Computed values

r²SCAN gives La₂SeF₄ in R3̄m, No. 166 a calculated least direct gap of 3.39 eV.
HSE predicts that Li₄BaP₂ in R3̄m, No. 166 has a calculated least direct gap of 2.00 eV.
HSE gives Li₃TlF₆ in P3̄c1, No. 165 a calculated least direct gap of 5.56 eV.
HSE predicts that LiSrN in P4₂/mmc, No. 131 has a calculated least direct gap of 1.77 eV, a density of 3.37 g/cm³ and an energy above competing phases of -8 meV/atom.
HSE gives zincblende GaN a calculated least direct gap of 3.00 eV, a calculated band gap with spin-orbit coupling of 3.00 eV, a density of 6.11 g/cm³ and an energy above competing phases of 9 meV/atom. In experiments on it, the band gap is 3.27 eV (sphalerite), the band gap is 3.3 eV (zincblende, 0 K) and the density is 6.095 g/cm³ (zincblende).
HSE predicts that 2H-WSe₂ in P6₃/mmc, No. 194 has a calculated least direct gap of 1.97 eV. Experiment gives WSe2 (P63/mmc) a smallest direct gap of 1.71 eV (2H, 77 K, A exciton transition energy, exciton binding not added).
HSE predicts that rhombohedral BiI₃ has a calculated least direct gap of 3.09 eV. In experiments on BiI3 (R-3), the smallest direct gap is 1.96 eV (single crystal, spectroscopic ellipsometry).
HSE predicts that Sr₄SnS₅ in I4/mmm, No. 139 has a calculated least direct gap of 1.16 eV, a density of 3.88 g/cm³ and an energy above competing phases of 27 meV/atom.
r²SCAN gives CdZn3N2Cl2 in Pc a calculated least direct gap of 2.29 eV.
HSE gives HgWO₄ in C2/c, No. 15 a calculated least direct gap of 4.01 eV.
HSE predicts that TlBiS2 in Fd-3m has a calculated least direct gap of 0.47 eV. When TlBiS2 (R-3m) is measured, the band gap is 0.4 eV.
HSE predicts that matlockite-type SrClF has a calculated least direct gap of 7.34 eV.
HSE predicts that SrPb(TeO₃)₂ in Pm, No. 6 has a calculated least direct gap of 2.83 eV.
HSE predicts that LaSbSiO6 in P312 has a calculated least direct gap of 5.97 eV.
r²SCAN predicts that Cs₂Cu₂SnS₄ in C2, No. 5 has a calculated least direct gap of 2.29 eV.
HSE predicts that KMgPO₄ in Pna2₁, No. 33 has a calculated least direct gap of 6.49 eV.